Simulation summary

hybrid DFT (HSE06) predicts that Hg2CrO4 (#13) has a computed smallest valence-to-conduction band separation at the same k-point of 2.47 eV.
hybrid DFT (HSE06) gives Rb6Hg3Ge4O12 (#1) a computed smallest valence-to-conduction band separation at the same k-point of 3.41 eV.
hybrid DFT (HSE06) predicts that KTlTe2 (P-6m2) has a computed smallest valence-to-conduction band separation at the same k-point of 1.22 eV.
hybrid DFT (HSE06) gives stannite-type copper cadmium tin sulfide a computed smallest valence-to-conduction band separation at the same k-point of 1.07 eV. As measured, Cu2CdSnS4 (I-42m) has a band gap of 1.45 eV.
hybrid DFT (HSE06) predicts that CsTl(NO3)2 (#187) has a computed smallest valence-to-conduction band separation at the same k-point of 4.53 eV.
hybrid DFT (HSE06) gives Cd2TeI2 (#119) a computed smallest valence-to-conduction band separation at the same k-point of 2.44 eV.
hybrid DFT (HSE06) predicts that K2LiInAs2 (#64) has a computed smallest valence-to-conduction band separation at the same k-point of 1.37 eV.
hybrid DFT (HSE06) gives hexagonal lithium antimonide a computed smallest valence-to-conduction band separation at the same k-point of 2.43 eV. In the lab, Li3Sb (Fm-3m) shows a smallest direct gap of 3.1 eV (film, optical).
DFT (r2SCAN) gives C54 RuAl2 a computed smallest valence-to-conduction band separation at the same k-point of 1.32 eV.
hybrid DFT (HSE06) predicts that DyCuOTe (#129) (remark: 4f levels left out) has a computed smallest valence-to-conduction band separation at the same k-point of 2.67 eV.
hybrid DFT (HSE06) predicts that Bi2SnSe4 (#156) has a computed smallest valence-to-conduction band separation at the same k-point of 0.07 eV.
hybrid DFT (HSE06) predicts that Na3PO3S (#161) has a computed smallest valence-to-conduction band separation at the same k-point of 5.56 eV.
hybrid DFT (HSE06) predicts that Ti2Ir2ZnSn2 (#115) has a computed smallest valence-to-conduction band separation at the same k-point of 1.08 eV.
DFT (r2SCAN) predicts that CuGaSi2As4 (#82) has a computed smallest valence-to-conduction band separation at the same k-point of 0.86 eV.
hybrid DFT (HSE06) gives LiICl2 (#166) a computed smallest valence-to-conduction band separation at the same k-point of 1.78 eV.
hybrid DFT (HSE06) predicts that ThNF (P4/nmm) has a computed smallest valence-to-conduction band separation at the same k-point of 4.09 eV and a ρ_calc of 9.19 g cm⁻³. When ThNF (R-3m) is measured, the band gap is 3.0 eV (approximate experimental value).
hybrid DFT (HSE06) gives Ga2Nb3Br9 (#12) a computed smallest valence-to-conduction band separation at the same k-point of 1.38 eV.
DFT (r2SCAN) predicts that Zn3Al4Zr3N10 (#160) has a computed smallest valence-to-conduction band separation at the same k-point of 2.30 eV.
hybrid DFT (HSE06) gives Ra2TiO4 (#14) a computed smallest valence-to-conduction band separation at the same k-point of 5.42 eV and a ρ_calc of 7.04 g cm⁻³.
hybrid DFT (HSE06) gives BiThO2(IO4) (#7) a computed smallest valence-to-conduction band separation at the same k-point of 3.55 eV and a computed Eg (with SOC) of 2.70 eV.
hybrid DFT (HSE06) predicts that Ca6Ge2Se3S5 (#160) has a computed smallest valence-to-conduction band separation at the same k-point of 1.44 eV, a ρ_calc of 3.37 g cm⁻³ and an E_compound − E_competing phases of 30 meV atom⁻¹.
r2SCAN+rVV10 predicts that KF3 (#166) has a computed smallest valence-to-conduction band separation at the same k-point of 2.82 eV.
hybrid DFT (HSE06) gives Nd4Ti4O9Se5 (P4/mmm) (remark: 4f levels left out) a computed smallest valence-to-conduction band separation at the same k-point of 1.28 eV.
hybrid DFT (HSE06) predicts that Hg4B4O8·H2O (#5) has a computed smallest valence-to-conduction band separation at the same k-point of 4.33 eV.